First-principles data

* TaSn3S2Se6 (P3m1, #156), at a pressure of 3 GPa: r2SCAN+D3(BJ) near-Fermi-level density of states (DOS, window half-width ≈ 0.4 eV) 0.187 states/eV per atom
* WPt7 (I4/mmm, #139): vdW-DF3-opt1 ΔHf -0.16 eV per atom
* InRhF6 (R-3, #148): N12-SX effective mass of electrons 1.32 m₀
* Ni3Sn-type Ti3In: MS2 computed band-gap energy 0.00 eV
* Zn5HgS6 (P1, #1), in the unit cell of Zn5HgSe6: HSE06 hybrid DFT computed band-gap energy 2.28 eV
* C14H8Se2 (P21/c, #14), biaxial ε∥ = +1%, (100) plane: HSE06+D3(BJ) computed band-gap energy 3.15 eV
* Pt8SeS7 (P1), -1.6% uniaxial strain along [010]: r2SCAN meta-GGA strain energy per atom 2.001 meV/atom, applied uniaxial stress (σ > 0 for tension) -2.244 GPa
* B1 cadmium(II) telluride, +1.6% uniaxial strain parallel to [001]: rMS-RPBEl near-Fermi-level density of states (DOS, window half-width ≈ 0.2 eV) 0.458 states/eV per atom, mean Fermi speed 5.486 10⁵ m/s, strain energy per atom 1.111 meV/atom, applied uniaxial stress (σ > 0 for tension) 0.920 GPa
* B2Al4As5P (P3m1, #156): WC volume per atom 19.4 Å3/atom
* Ti4TaC5 (I4/m, #87): PET-OMAD-S (machine-learned potential) lowest Γ-point phonon frequency excluding acoustic modes (imaginary reported as negative) 199.4 cm^-1
* Ti3PbO (Pm-3m), on the lattice of Ti3SnO: AM05 total magnetic moment per atom 0.37 μB per atom
* AuCu2Ag (P4/mmm, #123): DFT-LDA near-Fermi-level density of states (DOS, window half-width ≈ 0.2 eV) 0.255 states/eV per atom, mean Fermi speed 8.831 10⁵ m/s, G_Hill 44.56 GPa, E_Hill 123.2 GPa, elastic stiffness c11 227.0 GPa, elastic stiffness c12 136.3 GPa
* Cr7S8 (C2/m, #12), in the unit cell of Cr7Se8: DFT (PBEsol) total magnetic moment per atom 1.58 μB per atom
* cobalt diselenide (C2/m, #12), at a pressure of 6 GPa: DFT (PBEsol) volume per atom 15.7 Å3/atom; vs observed: CoSe2 (Pa-3) at ambient pressure: volume = 16.76 Å³/atom (diffraction)
* Hf4SnS4Se6 (P3m1, #156), +2% uniaxial strain parallel to [1-100]: rev-vdW-DF2 volume per atom 24.3 Å3/atom
* CCl2F3I (Cmce, #64): r2SCAN+D3(BJ) ΔHf -1.13 eV per atom
* Nb2Mo2AgCu3 (P4mm, #99), biaxial ε∥ = +1.6%, (001) plane: r2SCAN meta-GGA εzz (z normal to the (001) plane) -1.242 %
* CdMnS2 (Cm, #8), biaxial ε∥ = +0.5%, (100) plane: DFT-LDA effective mass of electrons 1.23 m₀
* ZrSc2Ti3Sn3 (Amm2, #38): HISS (remark: doubtful: it relaxed to a cell whose proportions differ from the given one's by over 8%) volume per atom 21.1 Å3/atom
* Si3Ge4 (C2/m), at 2 GPa: DFT (PBEsol) computed minimum direct band gap 0.875 eV
* Ca2Pt2Al (Immm, #71), -1.5% uniaxial strain parallel to [001]: BLYP volume per atom 22.2 Å3/atom
* LaFCl2 (P63/mmc), +1.6% biaxial strain in the (0001) plane, other dimensions held: HSE12s computed band-gap energy 6.11 eV
* KYHfTiO6 (F-43m, #216), at a pressure of 8 GPa: PBE0 computed band-gap energy 4.61 eV
* fcc metallic rhodium, -1% uniaxial strain parallel to [110]: CHGNet 0.3.0 (machine-learned potential) strain energy per atom 0.737 meV/atom, applied uniaxial stress (σ > 0 for tension) -1.607 GPa